Formula, Symmetry, System, Method, Remark, Result, measured
Sn3Rh7, "C2/m, #12", "uniaxial strain ∥ [010]: +3%, transverse dimensions constant", PBEsol, -, density of states N(E) averaged over approximately E_F ± 0.2 eV 0.748 states/eV per atom; strain energy 11.72 meV/atom; uniaxial stress (tension positive) 7.898 GPa, -
Ge5S2SeTe2, I4mm, -, GW (G₀W₀@r2SCAN), doubtful, photon energy at which the absorption coefficient reaches 10 μm⁻¹ 0.912 eV, -
In2NaAgSe4, "I-42m, #121", -, LDA, -, computed minimum direct energy gap 0.256 eV, -
RhLiRbF6, "P312, #149", -, AM05, -, lowest ω_opt(Γ) (< 0 if imaginary) 53.54 cm⁻¹, -
CrFe2Ni9, P4/mmm, -, MACE-MPA-0 (machine-learned potential), without LO-TO splitting, highest optical phonon frequency at Γ 264 cm⁻¹, -
Cu2SO3, "P2_1/c, #14", (010) in-plane biaxial strain of +0.8%, r²SCAN, -, V/N 11.5 Å³/atom, -
CuAg, "P2_1/m, #11", -, MACE-MPA-0 (machine-learned potential), -, V/N 15.1 Å³/atom, -
Ga8RuU2, "P4/mmm, #123", -, PBEsol, not the ground state, density of states N(E) averaged over approximately E_F ± 0.4 eV 1.163 states/eV per atom; DOS spin polarization near E_F 34.17 %, -
InZnAsSe, "R3m, #160", -, SevenNet-0 (machine-learned potential), -, formation energy from the elements -0.44 eV per atom, -
Ni5Al4Ge, P4/mmm, -, HSE06, -, computed band gap 0.00 eV, -
SrBaCl4, "P4/mmm, #123", -, r²SCAN, -, second-order elastic constant C33 64.89 GPa; second-order elastic constant C44 9.73 GPa; Voigt-Reuss-Hill Poisson ratio ν_VRH 0.327; isotropic aggregate V_P 4.014 km s⁻¹; isotropic aggregate V_S 2.037 km s⁻¹; Debye temperature Θ_D from the average sound velocity 217.1 K, -
AuPtRh2Mg4, "R-3m, #166", (0001) in-plane biaxial strain of -0.5%, r²SCAN, -, computed band gap 0.00 eV, -
InS, "Pnnm, #58", -, GLLB-SC, -, computed minimum direct energy gap 2.981 eV, "smallest direct gap = 2.45 eV (single crystal, 290 K, electroreflectance)"
AgAuTi2, "I4/mmm, #139", -, LDA, doubtful: it includes the strain energy of another functional's geometry, structural energy difference relative to the Pmma form 82.32 meV/atom, -
SnAl3IrY3Ge, "P-6, #174", "uniaxial strain ∥ [11-20]: +1.5%, transverse dimensions constant", r²SCAN, -, average nearest-neighbor distance 2.777 Å; min. Ge–1NN distance 2.825 Å; first-shell Ge bond distance (max.) 3.006 Å, -
K5RbAs2, "P3m1, #156", -, MACE-MPA-0 (machine-learned potential), -, lowest ω_opt(Γ) (< 0 if imaginary) 46.98 cm⁻¹, -
tetragonal IrTi, -, -, TPSS, -, density of states N(E) averaged over approximately E_F ± 0.2 eV 0.994 states/eV per atom; Fermi-surface average of v_F 4.227 10⁵ m/s, -
CoCu2Al3, P-3m1, -, HSE06, -, computed band gap 0.00 eV, -
HfCr4Al3, P4/mmm, -, MACE-MPA-0 (machine-learned potential), -, second-order elastic constant C44 87.54 GPa; Voigt-Reuss-Hill Poisson ratio ν_VRH 0.235; isotropic aggregate V_P 5.443 km s⁻¹; isotropic aggregate V_S 3.201 km s⁻¹; Debye temperature Θ_D from the average sound velocity 429.3 K, -
PdPtCaGe2, "I-4m2, #119", in the CaCoPdGe2 lattice, HSE06, -, B_0 115 GPa, -
NiCo2Ir12, "I4/m, #87", -, r²SCAN, -, density of states N(E) averaged over approximately E_F ± 0.4 eV 0.936 states/eV per atom; DOS spin polarization near E_F -10.46 %; highest spin moment of any atom 1.987 Bohr magnetons, -
PdBr2, "Pa-3, #205", -, PET-OMAD-S (machine-learned potential), -, isotropic aggregate V_P 3.848 km s⁻¹; isotropic aggregate V_S 1.684 km s⁻¹; Debye temperature Θ_D from the average sound velocity 203.4 K, -
CdPb5Se3Te3, "P3m1, #156", -, GFN1-xTB (tight binding), -, G_Hill 24.72 GPa; modulus of elasticity (Hill average) 66.77 GPa; second-order elastic constant C11 106.9 GPa; second-order elastic constant C12 52.04 GPa; second-order elastic constant C13 64.24 GPa; second-order elastic constant C33 94.48 GPa, -
SiGe7, "P-4m2, #115", at 6 GPa, B3PW91, -, computed minimum direct energy gap 1.457 eV, -
Cu3AgCo3, "I4mm, #107", -, PBEsol+DMFT, -, largest persistent d-electron local moment in the paramagnet 0.956 Bohr magnetons; maximum equal-time d-shell moment 1.650 Bohr magnetons; mass enhancement factor 2.597, -
InPt7, "Fm-3m, #225", in the Hg7In lattice, PBEsol, -, density of states N(E) averaged over approximately E_F ± 0.2 eV 2.133 states/eV per atom; second-order elastic constant C11 -14.55 GPa; second-order elastic constant C12 -19.34 GPa; second-order elastic constant C44 -17.45 GPa, -
Cd4CaSr5, "P4/mmm, #123", (001) in-plane biaxial strain of +1%, SevenNet-0 (machine-learned potential), -, strain energy 0.676 meV/atom; average of the two in-plane principal stresses (tension taken as positive) 0.297 GPa, -
Hf2Mn3Ga, R-3m, at 10 GPa, r2SCAN-L, -, V/N 13.7 Å³/atom, -
Au2CaGeS2Se2, "C2, #5", (100) in-plane biaxial strain of +1.2%, MACE-MPA-0+D3(BJ) (machine-learned potential), -, V/N 24.5 Å³/atom, -
Co5Cu3, R-3m, +1.5% biaxial strain in the (0001) plane, BEEF-vdW, -, magnetization M 1.03 μB/atom, -
AlNiO3, R3c, on the lattice of TiNiO3, HSE06, -, magnetization M 0.20 μB/atom, -
AlAuSe2, "I-42d, #122", -, LDA, doubtful: the gap is so narrow that the bands may be crossed or inverted, computed band gap 0.06 eV, -